Ti2WHfO8 (Pmmm, No. 47) by DFT-PBEsol -> first-shell W bond distance (max.) 2.002 angstrom
β-Si3N4 (P63/m), -2% uniaxial strain along [1-100] by GFN1-xTB (tight binding) -> min. optical phonon freq. at Γ (imag. as negative) 140.7 cm⁻¹
Sb2O3 (Pccn, No. 56) by PBE+D3(BJ) -> atomic volume 16 Å³ per atom; vs measured: volume 16.56 Å³/atom (diffraction)
TiS2 (P-3m1), +1% biaxial strain in the (0001) plane by DFT-PBEsol (remark: doubtful) -> near-Fermi-level density of states (DOS, window half-width ≈ 0.2 eV) 0.180 states/eV per atom
rock-salt GeC (Fm-3m, No. 225) by SevenNet-0 (machine-learned potential) -> structural energy difference relative to the R-3m form 632.2 meV/atom
TiMgH3 (Cmcm, No. 63) by DFT (LDA) -> near-Fermi-level density of states (DOS, window half-width ≈ 0.2 eV) 0.342 states/eV per atom
Ir6MoTi5 (Pm, No. 6) by r2SCAN+D3(BJ)-ATM -> near-Fermi-level density of states (DOS, window half-width ≈ 0.4 eV) 0.640 states/eV per atom
GeSnS3Se (P3m1, No. 156), -1.5% equibiaxial strain in (0001) by DFT (LDA) -> ΔE vs. the undeformed cell 4.964 meV/atom, mean biaxial stress (tension positive) -2.502 GPa
WMoS6 (P4/mmm) by PET-MAD-S 1.6 (machine-learned potential) -> min. optical phonon freq. at Γ (imag. as negative) -49.17 cm⁻¹
HfZrO4 (R-3m) by DFT-PBE -> calculated band gap 3.5 eV
TiHfCd2O6 (R3, No. 146), same cell size and shape as Cd2HfZrO6 by DFT-PBE -> mean nearest-neighbour distance 2.047 angstrom, mean distance d_avg of the 6 nearest atoms from the Ti site 2.035 angstrom
GaScN2 (R-3m, No. 166), same cell size and shape as ScAlN2 by SevenNet-0 (machine-learned potential) -> bulk modulus B0 246 GPa
SnZrPb2O6 (I4mm, No. 107), same cell size and shape as Pb2ZrTiO6 by LAK -> electron band mass 0.34 m₀
ZrMoS5 (Pm), at 4 GPa by DFT-PBE (remark: doubtful) -> near-Fermi-level density of states (DOS, window half-width ≈ 0.2 eV) 0.155 states/eV per atom
TeI, two-dimensional (2D) nanosheet, isotropic in-plane strain of +1.5% by PBE+D3 -> electron band mass 0.23 m₀
Na2TaNbO6 (R-3) by MACE-MPA-0 (machine-learned potential) -> Voigt–Reuss–Hill shear modulus 52.67 GPa, VRH Young's modulus 139.7 GPa, elastic constant C11 252.2 GPa, elastic constant C12 67.97 GPa, elastic constant C13 81.46 GPa, elastic constant C33 236.2 GPa
ZnCdMgSe3 (P3m1, No. 156) by HSE06@PBE -> calculated minimum direct energy gap 1.866 eV
NaGeI3 (R3m, No. 160) by DFT-r2SCAN -> density ρ 3.479 g/cm³, mean nearest-neighbour distance 2.827 angstrom, unit cell dimension a 8.338 angstrom, lattice constant c 11.33 angstrom, mean distance d_avg of the 12 nearest atoms from the Na site 4.229 angstrom
W3TaN4 (Amm2, No. 38), -1% equibiaxial strain in (001) by DFT-PBE -> atomic volume 10 Å³ per atom
tetragonal HfO2, +2% [001] uniaxial strain by DFT-PBEsol -> ΔE vs. the undeformed cell 3.766 meV/atom, uniaxial stress σ (positive in tension) 5.780 GPa
Pt3Ge2 (Cmcm), +1.2% uniaxial strain along [010] by DFT-PBE -> calculated band gap 0.0 eV
Lu2MoN2O2 (P-6m2), at 2.5 GPa by LAK -> magnetization M 0.2 Bohr magnetons per atom
ZnSiP2 (Ama2, No. 40) by PET-MAD-S 1.6 (machine-learned potential) -> atomic volume 19 Å³ per atom
EuSr3Si8 (R32, No. 155) by DFT-HSE06 -> largest atomic spin magnetic moment 6.937 μB